[HSE06] Zn4FeZr5 (P4/mmm), (110) slab, 9.2 Å film: E_vac − EF = 4.0 eV
[r²SCAN] CdCs3Br5 (I4/mcm), neutral cesium-site vacancy (11-fold site), 36-atom cell: average nearest-neighbor outward relaxation at the defect site = 0.044 Å, maximum host-atom displacement Δr_max = 0.283 Å
[r²SCAN] Ba3AsPO2Se6 (P3m1): atomic volume = 29 Å³/atom
[r²SCAN] Be2MgTe3 (Cc): unit cell dimension a = 7.246 Å, lattice parameter b = 12.65 Å, cell length c = 7.182 Å
[SG4] GaBa2Se (Cmcm), (100) slab, 9.4 Å film (remark: doubtful: it includes the strain energy of another functional's geometry): surface energy σ = 0.6 J/m2
[LDA] CsIO3 (Pmn21), (100) slab, 13.1 Å film: computed band gap Eg = 3.4 eV; vs measured: bulk CsIO3 (R3m): band gap 4.2 eV (powder)
[r²SCAN] Ga6In2N7As (P3m1), neutral nitrogen-site vacancy (site 4 of 7), 48-atom cell, from the pure elements: formation enthalpy = 3.2 eV
[HSE06] ordered Li3As0.5Sb0.5 (P-6m2), (11-20) slab, 4.5 Å film: computed band gap Eg = 1.5 eV